Crystal & Symmetry & Case & Functional & Remark & Result & expt. \\
\hline
Li2MgCdBi2 & P-4m2 & neutral Li interstitial, 24-atom cell & DFT-LDA & - & theoretical energy gap between occupied and unoccupied states 0.000 eV & - \\
tetragonal LaGe$_2$NbO$_8$ & I$\bar{4}$ & Sr$_{La}$, 1/4 substitution & DFT (PBEsol) & doubtful & net magnetic moment of the simulation cell (spin only) 0.000 μB; largest single-site spin moment (m$_{max}$) 0.000 μB & - \\
tetragonal ordered InP$_{0.2}$As$_{0.8}$(100) slab & I4/mmm & 7.9 Å thick layer & HSE06 hybrid DFT & doubtful & WF 4.9 eV & - \\
SrAgP & P63/mmc & (11-20) surface, 8.7 Å film & HSE06 hybrid DFT & - & theoretical energy gap 0.9 eV & - \\
monoclinic In$_3$BiSe(100) slab & P2$_1$/m & 19.5 Å thick layer & r2SCAN meta-GGA & - & WF 4.5 eV & - \\
monoclinic V$_2$O$_5$ & P2$_1$/c & - & DFT-LDA & doubtful: it includes the strain energy of another functional's geometry & formation enthalpy -2.5 eV/atom & V2O5 (orthorhombic, Pmmn): formation enthalpy = -1558 kJ/mol, or -2.307 eV/atom (298 K) \\
trigonal CoAg$_3$Cu$_2$(11$\bar{2}$0) slab & P3m1 & 5.4 Å thick layer & BEEF-vdW & - & net magnetic moment μ 0.3 μ_B/atom & - \\
monoclinic NbVS$_5$ & P2$_1$/m & nanosheet, thickness of 2 layers & r2SCAN+D3(BJ)-ATM & - & WF 4.9 eV & - \\
monoclinic ordered In$_{0.5}$Al$_{0.25}$Ga$_{0.25}$S$_{0.25}$Se$_{0.75}$ & Pm & - & r2SCAN+D3(BJ) & - & formation enthalpy -0.7 eV/atom & - \\
trigonal Ga$_2$AlN$_3$ & P31m & In$_{Ga}$ (site 1 of 2), 1/12 substitution & DD-RSH-CAM & - & theoretical largest eigenvalue gap in the neighborhood of the Fermi level 4.274 eV; theoretical energy gap between occupied and unoccupied states 4.274 eV & Ga2AlN3 (alloy, P63mc): band gap = 4.09 eV (film, photoluminescence peak) \\
CoTeO3 & Pnma & (001) surface, 5.3 Å film & r2SCAN+rVV10 & not the ground state & VBM depth below vacuum 4.9 eV & - \\
Bi$_2$SbGaTe$_6$ & - & P$_{Te}$ (site 5 of 6) in a sheet, 1/12 substitution & optPBE-vdW & doubtful & WF 5.4 eV & - \\